formula, symmetry, system, theory, remark, highest phonon wavenumber at q = 0 (without LO–TO splitting) [cm⁻¹], experimental value
hcp Au, P63/mmc, +0.5% uniaxial strain along [11-20], EAM (force field), without LO-TO splitting, 129, -
FePt2, Immm, -, EAM (force field), doubtful: it relaxed to a cell whose proportions differ from the given one's by over 8%; without LO-TO splitting, 207, -
ordered Na0.5K0.5H, R3m, -, GGA-PBEsol, without LO-TO splitting, 873, -
Mg2TaN3, Cmc21, -, GGA-PBEsol, without LO-TO splitting, 846, -
potassium sodium osmium oxide KNaOsO4, I-4, -, MACE-MPA-0 (machine-learned potential), doubtful: it relaxed to a cell whose proportions differ from the given one's by over 8%; without LO-TO splitting, 863, -
dhcp Pd, P63/mmc, +1.6% uniaxial strain along [11-20], MACE-MPA-0 (machine-learned potential), without LO-TO splitting, 199, -
ZnCd2Al3Bi3S3, Cm, -, GGA-PBEsol, without LO-TO splitting, 394, -
MgAg2SiS4, P-42m, -, PET-OMAD-S (machine-learned potential), without LO-TO splitting, 484, -
lithium copper scandium selenide LiCuSc2Se4, I-42m, sheared by +1.8% between the [100] and [001] axes, r²SCAN, without LO-TO splitting, 317, -
Sr-Pd-Al compound SrPdAl3, I4mm, sheared by +1.12% between the [001] and [110] axes, PET-OMat-S (machine-learned potential), without LO-TO splitting, 290, -
V6CN2, P-31m, -, GGA-PBEsol, without LO-TO splitting, 714, -
Zn-Al compound Zn3Al, I4/mmm, -, GGA-PBEsol, without LO-TO splitting, 242, -
alpha-PbO2-type germania, -, "+1.5% biaxial strain in (001), no Poisson relaxation", r²SCAN, without LO-TO splitting, 781, "unstrained GeO2 (rutile-type, P42/mnm): highest zone-centre phonon 873 cm⁻¹ (300 K, micro-Raman spectroscopy)"
ordered Zn2PdGa0.5Al0.5, P-6m2, -, GGA-PBEsol, without LO-TO splitting, 341, -
rock-salt titanium carbide, -, -, DFT-LDA, without LO-TO splitting, 553, -
Pb3SnSTe3, R3m, -, r²SCAN, without LO-TO splitting, 184, -
ordered In0.75Al0.25P, R3m, using the In3AlAs4 cell parameters, PET-MAD-S 1.6 (machine-learned potential), without LO-TO splitting, 398, -
ordered Cd0.5Mg0.5Se, P4/mmm, using the CdMgS2 cell parameters, HSE, without LO-TO splitting, 250, -
strontium stannate, Imma, sheared by +4.5% between the [001] and [100] axes, GGA-PBEsol, without LO-TO splitting, 731, -
KIF2, P63/mmc, +1.5% biaxial strain in the (10-10) plane, r²SCAN, without LO-TO splitting, 464, -
rubidium strontium tin sulfide Rb2SrSnS4, I-42m, -, GGA-PBEsol, without LO-TO splitting, 322, -
In2Ga5P6Sb, R3m, using the In2Ga5As6Sb cell parameters, GGA-PBEsol, without LO-TO splitting, 328, -
CuHg2BS4, I-4, -, vdW-DF3-opt1, without LO-TO splitting, 602, -
Pb2VO4, I4/mmm, -, SevenNet-l3i5 (machine-learned potential), without LO-TO splitting, 509, -